DFT results

We ran DFT-PBEsol on ordered Mg₀.₅Zn₀.₅SnO₃ (R3) and found that its atomic volume is 11.3 Å³ per atom. When rutile WO₂ (P4₂/mnm) ((001) biaxial strain, ε = -2.4%) is calculated with PET-OMAD-S (machine-learned potential), the atomic volume is 10.7 Å³ per atom. When unstrained WO2 (P21/c) is measured, the volume is 11.09 Å³/atom (diffraction). We ran PET-OMat-S (machine-learned potential) on MgCd2ZnSe4 (I-4) (+2.4% biaxial strain in the (001) plane) and found that its atomic volume is 27.9 Å³ per atom. We ran DFT-PBE on PtZrGe (F4̄3m) (pressure: 2 GPa) and found that its atomic volume is 19.7 Å³ per atom. As measured, PtZrGe (Pnma) at ambient pressure has a volume of 16.91 Å³/atom (295 K, diffraction). When CdMnSe2 (Pm) (+3% biaxial strain in the (100) plane) is calculated with DFT-r2SCAN, the atomic volume is 27.9 Å³ per atom. When NbWO5 (I4mm) (at 4.5 GPa) is calculated with PET-OMat-S (machine-learned potential), the atomic volume is 18.5 Å³ per atom. We ran PET-MAD-S 1.6 (machine-learned potential) on ScYSi₂O₇ (C2) and found that its atomic volume is 12.2 Å³ per atom. We ran PBE+D3(BJ) on W4Se7Te (P3m1) (-3% biaxial strain in the (0001) plane) and found that its atomic volume is 19.4 Å³ per atom.